tetragonal AgAsIn₂S₂ (space group I-4m2, tetragonal) | r²SCAN+rVV10 | density: 5.17 g/cm³ | energy above competing phases: 54 meV/atom | cohesive energy: 3.41 eV/atom
monoclinic Al₆N₄Te₃ (space group Cm, monoclinic), spin-restricted | r²SCAN+rVV10 | density: 4.08 g/cm³ | cohesive energy: 4.78 eV/atom
cubic Mn₈MoNb₃Sn₄ (space group Pm-3m, cubic), double counting: fixed, bands: r2scan, kelvin: 600 | r²SCAN+DMFT at 600 K with a fixed double counting, paramagnetic | paramagnet's gap by DMFT: 0.0 eV | paramagnet's largest lasting local moment along one axis by DMFT: 0.87 μB | largest instantaneous local moment along one axis by DMFT: 2.20 μB
orthorhombic Co₂O₅Sb₂ (space group Pmn2₁, orthorhombic) | r²SCAN+U+rVV10 | magnetic moment: 0.00 μB per atom
CaRuSiSe5 (space group Pca21) | r2SCAN | formation energy: -0.88 eV per atom
(101) monoclinic RhTe₂V surface (space group P2₁/m, monoclinic) | r²SCAN+rVV10 | work function: 4.61 eV
monoclinic CaFe₈O₁₆Zn₃ (space group C2, monoclinic) | r²SCAN+U | energy above competing phases: 27 meV/atom
monoclinic Ge₃InN₅ (space group Pc, monoclinic) | r2SCAN | volume: 13.3 Å³ per atom
orthorhombic GaPY₂ (space group Cmcm, orthorhombic) | r2SCAN | bulk modulus: 79 GPa
tetragonal CuHg₂Pd₂Pt (space group P4mm, tetragonal) | the RPA on the bulk modulus (on r²SCAN's orbitals) | bulk modulus by the RPA: 157 GPa
cubic AsCoV (space group F-43m, cubic) | r2SCAN | volume: 13.9 Å³ per atom
triclinic Cu₃GaO₃ (space group P1, triclinic) | r2SCAN | volume: 10.8 Å³ per atom
In2CrO3 (space group P63/mcm) | r²SCAN+U | density: 6.39 g/cm³ | energy above competing phases: 362 meV/atom | states at Fermi level: 0.26 per eV per atom
(010) orthorhombic Se₅Ti surface (space group Cmcm, orthorhombic) | r²SCAN+rVV10 | surface energy: 0.15 J/m²
hexagonal BiIrO₆Sc (space group P-6c2, hexagonal) | r²SCAN+rVV10 | formation energy: -1.74 eV per atom
monoclinic Pt₂ScTi (space group C2, monoclinic) | r2SCAN | formation energy: -1.16 eV per atom
ScIn5S4 (space group P3m1) | r²SCAN+rVV10 | magnetic moment: 0.00 μB per atom
CaMoO3 (space group P21/m) | r²SCAN+rVV10 | density: 5.47 g/cm³ | energy above competing phases: 45 meV/atom | cohesive energy: 6.00 eV/atom; vs measured: CaMoO3 (perovskite type, Pnma): density = 5.171 g/cm³ (X-ray cell volume)
orthorhombic AsGePZn (space group I2₁2₁2₁, orthorhombic) | r²SCAN+rVV10 | shear modulus: 49 GPa | Young's modulus: 123 GPa
beta-krypton difluoride (space group P4₂/mnm, tetragonal) | the RPA on formation and cohesion (on r²SCAN's orbitals) | formation energy by the RPA: 0.06 eV per atom | cohesive energy by the RPA: 0.42 eV per atom; vs measured: KrF2 (solid): formation enthalpy = 0.0691 eV/atom (298 K)
monoclinic NiO₅Sn₂ (space group P2₁/m, monoclinic) | r²SCAN+U+rVV10 | magnetic moment: 0.00 μB per atom
orthorhombic Ca₃InP₄Ru (space group Pmn2₁, orthorhombic) | r2SCAN | magnetic moment: 0.00 μB per atom
HfInBiSe (space group P4/nmm) | r²SCAN+rVV10 | volume: 27.1 Å³ per atom
triclinic AlAsO₄Sn (space group P1, triclinic) | r²SCAN+rVV10 | formation energy: -2.07 eV per atom
LiSrAs (space group Pnma) | r²SCAN+rVV10 | volume: 22.9 Å³ per atom; vs measured: volume = 23.13 Å³/atom (295 K, diffraction)
ZrMoGa3 (space group I4/m), no spin | r2SCAN | density: 7.92 g/cm³ | cohesive energy: 4.25 eV/atom | states at Fermi level: 0.555 per eV per atom
AlWO5 (space group Pc) | r²SCAN+rVV10 | density: 6.19 g/cm³ | energy above competing phases: 68 meV/atom | cohesive energy: 6.24 eV/atom
trigonal CoCsH₃K (space group P3m1, trigonal) | r2SCAN | largest atomic moment: 1.72 μB | magnetisation: 0.08 T | size of the spin polarisation at Fermi level: 16 %
orthorhombic Mg₃O₅Zr (space group Cmcm, orthorhombic) | r2SCAN | computed band gap: 3.19 eV
cubic BaO₃Tc (space group Pm-3m, cubic) | HSE06 | formation energy: -2.26 eV per atom
(10-17) rhombohedral PbS₂Sn surface (space group R-3m, rhombohedral) | r²SCAN+rVV10 | surface energy: 0.31 J/m²
tetragonal Fe₂GeO₅ (space group P4₂/mbc, tetragonal) | HSE06 | computed least direct gap: 3.62 eV | density: 4.94 g/cm³ | energy above competing phases: 82 meV/atom